First-principles data

Formula & Symmetry & Case & Method & Remark & Calculated E_gap [eV] & observed \\
\hline
cubic KMnCl₃ & - & biaxially strained by -1% in the (111) plane & evGW@r2SCAN & - & 7.12 & - \\
C16H48Ge4Tl2P2 & P-1 & - & evGW0@r2SCAN & - & 5.54 & - \\
NaBe₄Bi₃ & R3̄m & - & SCAN+rVV10 & - & 0.00 & - \\
MgCdSSe & R3m & in the MgZnSSe lattice & GGA-PBEsol & - & 1.36 & - \\
Hf₂CrMn₃ & R3̄m & biaxially strained by -1.2% in the (101̄0) plane & r²SCAN & doubtful & 0.00 & - \\
C₃H₆MoN₂O₆ & P2₁/m & at 1.5 GPa & HSE & - & 4.04 & - \\
CuAlTe₂ & Pmm2 & - & PBE0 & - & 2.33 & CuAlTe2 (I-42d): band gap 2.06 eV \\
Lu₃NbO₇ & Pnma & - & HSE12 & - & 4.91 & Lu3NbO7 (alloy, Fm-3m): band gap 3.8 eV (absorption edge in optical transmission) \\